## TeMoO6 (P4mm)
PBE results
bulk modulus: 162 GPa

## TaWC2 (tantalum tungsten carbide) (P4/mmm), on the lattice of TaNbC2
PBEsol results
density of states within about 0.2 eV of the Fermi level: 0.427 states/eV per atom
mean Fermi velocity: 7.880 10⁵ m/s

## hexagonal antiperovskite Ba3NBi
PBE+D3 results
calculated smallest direct gap: 0.709 eV

## La2LuAlO6 (lanthanum lutetium aluminum oxide) (C2/m), +0.8% uniaxial strain along [001]
TPSS results
hole mass (harmonic mean over directions): 1.310 m_e

## TiCo2Ni (P4/mmm), +0.8% biaxial strain in the (100) plane
MACE-MPA-0 (machine-learned potential) results
volume: 11.9 Å³ per atom

## intermetallic Co2Ni3Cu2 (Cm), +0.8% uniaxial strain along [001]
PET-OMat-S (machine-learned potential) results
energy relative to the unstrained cell: 0.319 meV/atom
uniaxial stress, positive in tension: 1.176 GPa

## half-Heusler lithium zinc nitride
LDA results
volume: 9.2 Å³ per atom
experiment: volume = 9.67 Å³/atom (diffraction)

## strontium carbide-I
PBEsol results
calculated band gap: 1.57 eV

## cubic diamond (carbon), -2% biaxial strain in the (001) plane
PBE results
hole mass (harmonic mean over directions): 0.335 m_e
energy relative to the unstrained cell: 17.68 meV/atom
mean in-plane stress, positive in tension: -24.72 GPa
experiment: C (diamond, Fd-3m): hole mass = 1.1 m_e (single crystal, 1e+16 carriers per cm³, 300 K, type IIb, p-type, optical)

## face-centered cubic tungsten
PBE results
density of states within about 0.2 eV of the Fermi level: 1.293 states/eV per atom
mean Fermi velocity: 4.702 10⁵ m/s

## VWN2 (vanadium tungsten nitride) (Pmm2)
LDA results
density of states within about 0.2 eV of the Fermi level: 0.444 states/eV per atom
mean Fermi velocity: 4.074 10⁵ m/s

## intermetallic Ti2PtNiSn2 (R3m)
MACE-MPA-0 (machine-learned potential) results
elastic constant C44: 52.99 GPa